alpha-cristobalite GeO2 (P41212) by DFT (LDA) (remark: without LO-TO splitting) → highest phonon wavenumber at q = 0 (without LO–TO splitting) 920 1/cm; vs measured: GeO2 (rutile, P42/mnm): highest zone-centre phonon 870 cm⁻¹ (single crystal, nonpolarized backscattering Raman)
tetragonal Sr₂HfZrO₆ (P4/mmm, #123), at the lattice parameters of Ba₂HfZrO₆ by HSE06@PBE → calculated minimum direct band gap 5.268 eV
MgZn2O3 (P3m1), +1.5% biaxial strain in the (10-10) plane by DFT-PBEsol → lattice constant c 15.75 Å, calculated density 4.674 g/cm³, average nearest-neighbor distance ⟨dNN⟩ 1.980 Å, min. O–1NN distance 1.966 Å, longest O bond length in the first coordination shell 1.997 Å, relative change in the (10-10) interplanar spacing -1.609 %
rhombohedral BiSbSe₃ (R3m, #160) by MACE-MPA-0 (machine-learned potential) (remark: doubtful: it relaxed to a cell whose proportions differ from the given one's by over 8%) → atomic volume 27 Å³ per atom
tetragonal SrCaTi₂O₆ (I4mm, #107) by MACE-MPA-0 (machine-learned potential) → ΔHf -3.3 eV per atom
cubic Li₃AuO (Pm-3m, #221) by PW91 → ΔHf -1.3 eV per atom
2H-gold by DFT-PBE → elastic stiffness coefficient c13 113.7 GPa, elastic stiffness coefficient c33 191.3 GPa, elastic stiffness coefficient c44 20.16 GPa, νH 0.416, longitudinal sound velocity vl (polycrystalline) 3.129 km s⁻¹, shear sound speed (polycrystalline) 1.188 km s⁻¹; vs measured: Au (Fm-3m): Poisson's ratio 0.44 (polycrystal, 295 K), transverse speed of sound 1200 m/s, or 1.2 km/s (293 K, hard drawn); Au (phase not stated): longitudinal speed of sound 3.24 km/s (hard drawn, isotropic)
cubic Zr₃Tl (Pm-3n, #223) by DFT-PBEsol → lowest Γ-point phonon frequency excluding acoustic modes (imaginary reported as negative) 76.72 1/cm